crystal  symmetry  case  method  average volume per atom [A^3/atom]  experimental value
As4 Cd2 Si1 Sn1  I-4  -  r²SCAN  26  -
As2 Cd2 O8 Sr1  R-3  -  r²SCAN  13  -
silicon arsenide  R-3m  -  HSE06+D3(BJ)  21  -
rhombohedral perovskite potassium niobate  -  -  r²SCAN  13  KNbO3 (P4mm): volume 12.98 Å³/atom (diffraction)
Ni3 Pt1 Sr2  R-3m  -  HSE06  18  -
Ag1 Al1 Mg1 Ni1  F-43m  -  LDA  14  -
1T-niobium diselenide  P-3m1  at 4 GPa  rVV10  21  NbSe2 (P-6m2) at ambient pressure: volume 22.24 Å³/atom (diffraction)
Au2 Nb1  P6/mmm  at 4 GPa  PBEsol  17  Au2 Nb1 (P6/mmm) at ambient pressure: volume 16.69 Å³/atom (diffraction)